Simulation summary

Q: What does optB88-vdW give for w-BN (remark: without LO-TO splitting)?
A: The top zone-centre optical mode is 1122 1/cm.
Measurements on BN (hexagonal, AA' stacking, P63/mmc) find a highest zone-centre phonon of 1367 cm⁻¹ (infrared spectroscopy).

Task: estimate the r2SCAN result for BaMg$_2$SeS$_2$ (space group Immm) (+3% uniaxial strain along [001]).
Answer: static k value 14.5

Q: What does PBEsol give for W$_2$N (space group P6$_3$/mmc) (+1.6% biaxial strain in the (0001) plane)?
A: The average volume per atom is 12.2 Å3/atom.

Task: estimate the vdW-DF3-opt2 result for VAl$_2$W$_3$ (space group P4/mmm).
Answer: average DOS within approximately ±0.2 eV of the Fermi level 0.730 states/eV per atom

Task: estimate the PET-MAD-S 1.6 (machine-learned potential) result for HfPdIn2 (space group P4/mmm).
Answer: isotropic shear modulus μ (Hill approximation) 39.10 GPa, Young's modulus (Voigt–Reuss–Hill average) 103.7 GPa, single-crystal elastic constant C11 140.2 GPa, single-crystal elastic constant C12 66.52 GPa, single-crystal elastic constant C13 89.65 GPa and single-crystal elastic constant C33 122.0 GPa

Q: What does PET-OMAD-S (machine-learned potential) give for NbWRu6Si4 (space group I4/mmm) (+0.5% uniaxial strain along [001])?
A: The average volume per atom is 13.2 Å3/atom.

Q: What does DD-RSH-CAM give for Ba$_2$SrCaO$_8$ (space group Immm)?
A: The theoretical bandgap is 6.43 eV.

Q: What does DD-r2SCANH+SOC give for KLaSn$_2$O$_6$ (space group C2/m) (on the lattice of KLaTi2O6)?
A: The theoretical bandgap is 6.16 eV.